Calculated properties

Q: What does PET-OMat-S (machine-learned potential) give for W2Se (C2/m)?
A: The mean atomic volume is 18.1 Å³/atom.

Task: estimate the r2SCAN result for CuCoRu2W4 (Amm2) (uniaxial strain ∥ [001]: +1%).
Answer: mean atomic volume 14.2 Å³/atom

Q: What does vdW-DF-C09 give for MgLaNi2Ga2 (P-3m1) (+1.6% biaxial strain in the (0001) plane)?
A: The mean atomic volume is 18.0 Å³/atom.

Task: estimate the PBEsol result for SbScO3 (R3m).
Answer: mean atomic volume 14.5 Å³/atom

Q: What does r2SCAN give for cubic CsPbCl3 (Pm-3m) (-0.5% biaxial strain in the (001) plane)?
A: The mean atomic volume is 36.1 Å³/atom.
In experiments on unstrained CsPbCl3 (Pm-3m), the volume is 35.22 Å³/atom (diffraction).

Q: What does PBEsol give for Sc2Y2O (P4/mmm) (under an applied pressure of 6 GPa)?
A: The mean atomic volume is 19.3 Å³/atom.

Q: What does PBEsol give for AlKSe2 (I-42d) (under an applied pressure of 6 GPa)?
A: The mean atomic volume is 23.4 Å³/atom.

Task: estimate the HSE06 result for BaCr2O5 (Pmmn).
Answer: mean atomic volume 14.2 Å³/atom